Simulation summary

| crystal | space group | system | functional | result | measured |
|---|---|---|---|---|---|
| two-layer pseudowollastonite (CaSiO<sub>3</sub>) | - | - | RS-DDH | theoretical maximum gap around the Fermi energy 8.298 eV; theoretical ε(lowest unoccupied) − ε(highest occupied) 8.298 eV | - |
| Cd4Zn4S3Se5 | P3m1 | - | DD-r2SCANH | theoretical maximum gap around the Fermi energy 2.220 eV; theoretical ε(lowest unoccupied) − ε(highest occupied) 2.220 eV | - |
| chalcopyrite CdSnAs<sub>2</sub> | - | Mo dopant on a Sn site, 1 in 8 | DFT-HSE06 | theoretical maximum gap around the Fermi energy 0.572 eV; theoretical ε(lowest unoccupied) − ε(highest occupied) 0.572 eV; cell spin magnetic moment 2 μB; maximum local spin moment 1.647 μB | undoped CdSnAs2 (chalcopyrite, I-42d): band gap 0.26 eV |
| Cd<sub>5</sub>HgSe<sub>5</sub>Te | Cm | - | r2SCAN0 | theoretical maximum gap around the Fermi energy 2.002 eV; theoretical ε(lowest unoccupied) − ε(highest occupied) 2.002 eV | - |
| In<sub>4</sub>GaPAs<sub>4</sub> | Cm | Sb dopant on an As site (site 4 of 4), 12.5% Sb | DFT-HSE06 | theoretical maximum gap around the Fermi energy 0.537 eV; theoretical ε(lowest unoccupied) − ε(highest occupied) 0.537 eV | - |
| γ-GaSe | R3m | Ru dopant on a Ga site (site 2 of 2), 1 in 14 | r2SCAN+D3(BJ) | theoretical maximum gap around the Fermi energy 0.374 eV; theoretical ε(lowest unoccupied) − ε(highest occupied) 0.000 eV | undoped GaSe (R3m): band gap 2.0 eV |
| Mg<sub>3</sub>In<sub>2</sub>SnO<sub>8</sub> | Cm | - | r2SCAN+rVV10 | theoretical maximum gap around the Fermi energy 2.019 eV; theoretical ε(lowest unoccupied) − ε(highest occupied) 2.019 eV | - |
| monazite-type LaVO<sub>4</sub> | - | Sc dopant on a La site, 1 in 4 | HISS | theoretical maximum gap around the Fermi energy 5.463 eV; theoretical ε(lowest unoccupied) − ε(highest occupied) 5.463 eV | undoped LaVO4 (monoclinic monazite, P21/c): band gap 3.4 eV (powder, 300 K, diffuse reflectance) |